DFT results

Compound  Space group  System  Functional  Remark  Result  experiment
germanium selenide  -  Pb_Ge in a sheet, 1 out of 16  HSE06@PBE  doubtful  electron affinity 2.96 eV  -
Ge2Si  Imma, no. 74  neutral Li_i, 30-atom cell, Ge-rich growth conditions  MS2  doubtful: it includes the strain energy of another functional's geometry  formation energy 0.41 eV  -
CoNiSi2  Pmmm, no. 47  Pt_Co, -3.6% biaxial strain in the (100) plane, 1/8 doping  PET-OMat-S (machine-learned potential)  -  substitution energy 0.94 eV  -
wurtzite boron phosphide  -  (10-10) slab, slab thickness = 11.0 Å  r2SCAN  -  ionization energy 5.15 eV  -
GeSi3C3Sn  R3m, no. 160  (11-20) slab, slab thickness = 8.4 Å  PBEsol  -  surface energy 1.11 J/m²  -
gallium arsenide  -  (110) surface slab, ~8 Å thick, outermost As replaced by N  PBEsol  -  ionization energy 4.97 eV  -
MgZn2Cd3O6  Cm, no. 8  -  SevenNet-0 (machine-learned potential)  -  volume 14.5 Å³ per atom  -
ordered In0.5Ga0.5N  Cm, no. 8  (010) slab, slab thickness = 8.4 Å  PBE0@PBE  -  ionization energy 6.57 eV  -
ordered AlP0.2As0.6Sb0.2  R3m, no. 160  -  LDA  -  hole mass (harmonic mean over directions) 0.265 m_e  -
ferroelectric lithium niobate  -  -  PBEsol  -  volume 10.5 Å³ per atom  volume 10.55 Å³/atom (diffraction)
SnPtSSe3  P3m1  -  r2SCAN+D3(BJ)  doubtful: the average over energy may be far from the value at the Fermi level itself, and can even change the other way  density of states within about 0.4 eV of the Fermi level 0.084 states/eV per atom  -
body-centered cubic tantalum  -  (110) slab, slab thickness = 20.9 Å  PBEsol  -  work function 4.84 eV  work function 4.8 eV (bcc, single crystal, (110) face, thermionic emission)
ordered In0.5Ga0.25Al0.25N  Pm, no. 6  -  PBE  -  lattice constant a 5.414 Å; lattice constant b 3.355 Å; lattice constant c 5.917 Å; density 5.908 g/cm³; mean distance to the nearest neighbour 1.982 Å; β of the conventional cell 90.23 °  -
ordered Ga0.2Al0.8N  R3m, no. 160  -  PBE  doubtful: it includes the strain energy of another functional's geometry  formation energy -1.32 eV per atom  -
ordered SnSb2S1.5Te2.5  Pm, no. 6  -  rev-vdW-DF2  -  density 5.812 g/cm³; mean distance to the nearest neighbour 2.855 Å; lattice constant a 7.118 Å; lattice constant b 4.195 Å; lattice constant c 14.26 Å; β of the conventional cell 102.0 °  -
Hf2TaS2Se4  Cm, no. 8  isolated sheet, 2 layers thick  PBE+D3(BJ)  -  cleavage energy 0.49 J/m²  -
WZ indium arsenide  -  (11-20) slab, slab thickness = 6.4 Å  LDA  -  ionization energy 5.35 eV  InAs (F-43m): ionisation energy 5.3 eV (photoemission threshold)
LaCu3Ni2  Cmmm, no. 65  -  PET-OMat-S (machine-learned potential)  -  transverse speed of sound in a polycrystal 2.396 km/s; elastic Debye temperature 323.7 K  LaCu3Ni2 (Haucke compound, P6/mmm): Debye temperature 322.9 K (polycrystal, calorimetric, low-temperature calorimetry)
HfTiN2  P4/nmm  -  r2SCAN  -  density of states within about 0.4 eV of the Fermi level 0.364 states/eV per atom  -
Al5InGa2P6As2  P1  neutral P vacancy (site 3 of 6), 32-atom cell  r2SCAN+rVV10  doubtful  net spin moment of the cell 0.333 μB; largest spin moment on one atom 0.046 μB  -
Zr2Te2P  -  sheet  LDA  -  density of states within about 0.4 eV of the Fermi level 0.386 states/eV per atom  -
Zr4C3N  Pm-3m, no. 221  -  PBEsol  -  volume 12.5 Å³ per atom  -
Ga2CS  R3m, no. 160  Sb_S, 1 out of 7  r2SCAN+D3(BJ)  doubtful: it includes the strain energy of another functional's geometry  substitution energy 3.24 eV  -
CsAuICl2  Fmmm, no. 69  -  PBE  -  computed band gap 0.00 eV  -